First-principles data

Task: estimate the PBEsol result for tetragonal CaY2Cu intermetallic (space group #123).
Answer: room-temperature resistivity 83.0 μΩ-cm

Task: estimate the SOGGA result for rhombohedral lithium tin arsenide (LiSnAs) (space group #166).
Answer: E_f -0.36 eV per atom

Q: What does r2SCAN give for trigonal AgGeBi (space group #156) (remark: doubtful: the cell's symmetry or starting geometry may have kept it from a lower structure)?
A: The lowest ω_opt(Γ) (< 0 if imaginary) is 51.17 cm^-1.

Q: What does MACE-MPA-0 (machine-learned potential) give for trigonal ZnCd3S3Se (space group #156) (remark: without LO-TO splitting)?
A: The highest-frequency Γ mode without LO–TO splitting is 298 cm^-1.

Q: What does PET-OMat-S (machine-learned potential) give for RbNaZn2Bi2 (space group P-3m1) (remark: without LO-TO splitting)?
A: The highest-frequency Γ mode without LO–TO splitting is 158 cm^-1.

Task: estimate the r2SCAN result for trigonal AlB3P2As2 (space group #156) (-2% biaxial strain in the (0001) plane) (remark: without LO-TO splitting).
Answer: highest-frequency Γ mode without LO–TO splitting 747 cm^-1

Task: estimate the PBEsol result for rhombohedral Mo3W3Pt2 intermetallic (space group #155).
Answer: C44 153.1 GPa, νH 0.352, polycrystalline longitudinal sound velocity 5.138 km/s, isotropic aggregate VS 2.456 km/s and elastic-constant Debye temperature TD 330.8 K

Q: What does r²SCAN+SOC give for MgAu3In2 (space group P-3m1) (on the lattice of MgRh3In2)?
A: The density of states within about 0.2 eV of the Fermi energy is 0.267 states/eV per atom.

Q: What does r2SCAN give for In4Al2PAs5 (space group P3m1) (remark: without LO-TO splitting)?
A: The highest-frequency Γ mode without LO–TO splitting is 425 cm^-1.

Task: estimate the r2SCAN result for monoclinic MgPbSSe (space group #12) (remark: doubtful).
Answer: electron band mass 0.75 m_e

Task: estimate the PET-OMAD-S (machine-learned potential) result for tetragonal Sr2Cs2SbAs (space group #99).
Answer: C44 3.21 GPa, νH 0.324, polycrystalline longitudinal sound velocity 2.494 km/s, isotropic aggregate VS 1.272 km/s and elastic-constant Debye temperature TD 121.2 K

Q: What does r2SCAN give for half-Heusler NbCoSb (on the lattice of CoZnSb)?
A: The degree of spin polarisation around EF is 69.64 % and the largest single-site spin moment (m_max) is 0.563 μB.

Task: estimate the r2SCAN result for tetragonal Ca2SeF2 (space group #139) (remark: without LO-TO splitting).
Answer: highest-frequency Γ mode without LO–TO splitting 365 cm^-1

Q: What does r2SCAN give for orthorhombic barium gold phosphide (BaAu2P4) (space group #70)?
A: The computed energy gap is 0.46 eV.

Task: estimate the PBEsol result for rhombohedral tin hafnium oxide (SnHfO3) (space group #160).
Answer: static dielectric constant 24.7

Task: estimate the BEEF-vdW result for tetragonal Sc2RuZn2 intermetallic (space group #139).
Answer: atomic volume 17.5 Å³ per atom

Q: What does PET-OMat-S (machine-learned potential) give for triclinic silver manganese indium telluride (AgMnInTe3) (space group #1) (+1.5% biaxial strain in the (100) plane)?
A: The atomic volume is 34.2 Å³ per atom.

Task: estimate the HSE06 result for monoclinic Tl3TeBr (space group #12) (+3% biaxial strain in the (100) plane).
Answer: computed lowest direct bandgap 1.063 eV, strain-induced change in total energy 3.386 meV/atom and mean in-plane normal stress in the tension-positive convention 0.401 GPa

Q: What does PBEsol give for CsPdO6Br (space group P312)?
A: The atomic volume is 16.3 Å³ per atom.

Task: estimate the GAM result for monoclinic barium strontium magnesium arsenide (Ba2SrMg2As4) (space group #12).
Answer: computed energy gap 0.00 eV

Task: estimate the AFQMC result for fluorite-type strontium fluoride (started as Pnma) (remark: doubtful: a label or description may not fit the structure that was computed).
Answer: atomization energy per atom 5.369 eV per atom
Experiment gives it a cohesive energy of 367.1 kcal/mol.

Q: What does LDA give for zircon-type yttrium orthovanadate?
A: The atomic volume is 12.6 Å³ per atom.
Experiment gives YVO4 (I41/amd) a volume of 13.28 Å³/atom (diffraction).

Q: What does rMGGAC give for monoclinic ZrCs2BrCl5 (space group #8)?
A: The computed energy gap is 3.95 eV.

Task: estimate the PBEsol result for monoclinic potassium sodium thallium chloride (KNa2TlCl4) (space group #10).
Answer: electron band mass 0.76 m_e